Computed values

## Al4Te2SeS (space group P3m1), on the lattice of Ga4Te2SeS
HSE06@PBE results
calculated minimum direct band gap: 1.625 eV

## Zr-Sc compound Zr3Sc (space group #221), fixed CeZr3 cell
MACE-MPA-0 (machine-learned potential) results
bulk modulus B: 59 GPa

## B2 NiAl (space group Pm-3m)
GGA-PBE results
bulk modulus B: 159 GPa
expt.: bulk modulus = 158 GPa

## ordered Ba0.5Sr0.5ZrS3 (space group #187)
GGA-PBE results
average volume per atom: 25 Å³ per atom

## manganese bismuth oxide (MnBiO4) (space group #63)
GGA-PBEsol results
DOS near E_F (about ±0.4 eV): 0.479 states/eV per atom

## indium gallium aluminum arsenide (InGaAlAs3) (space group #8)
MACE-MPA-0 (machine-learned potential) results
remark: without LO-TO splitting
ω_max(Γ): 328 cm⁻¹

## Pb2LaNbO6 (space group C2/m), on the lattice of Ba2LaNbO6
HSE06@PBE results
calculated minimum direct band gap: 3.182 eV

## zirconium titanium niobium nitride (ZrTi3NbN5) (space group #107), (001) biaxial strain, ε_∥ = +2.4%, ε_⊥ = 0
r²SCAN results
calculated bandgap energy: 0.0 eV

## NbTaCSi (space group #160), at 5 GPa
r²SCAN results
average volume per atom: 14 Å³ per atom

## manganese nickel chloride (MnNi2Cl6), sheet
GGA-PBE results
net magnetization: 1.0 Bohr magnetons per atom

## Chevrel-phase NaMo6Se8, (0001) biaxial strain, ε_∥ = +2.4%, ε_⊥ = 0
PET-MAD-S 1.6 (machine-learned potential) results
strain energy per atom: 4.969 meV per atom
mean in-plane stress σ_∥ (positive = tensile): 1.479 GPa

## tin molybdenum sulfide (SnMoS4) (space group #187)
HSE06 results
calculated minimum direct band gap: 1.349 eV

## hafnium niobium sulfide (HfNbS4), sheet, strained +1% along both in-plane axes
PET-OMAD-S (machine-learned potential) results
strain energy per atom: 1.937 meV per atom
mean normal membrane stress (tension positive): 0.886 N/m

## Zn2SnGeO6 (space group R3)
GGA-PBE results
remark: doubtful
mean clamped-ion dielectric constant: 5.024
long-wavelength refractive index n_∞ averaged over polarisation directions: 2.241

## CoC2N2S2, sheet, +6% uniaxial strain in its plane, at right angles to a shortest lattice vector
r²SCAN results
net magnetization: 0.4 Bohr magnetons per atom

## ordered Hf0.5Zr0.25Ti0.25N (space group #8)
rSCAN results
calculated bandgap energy: 0.0 eV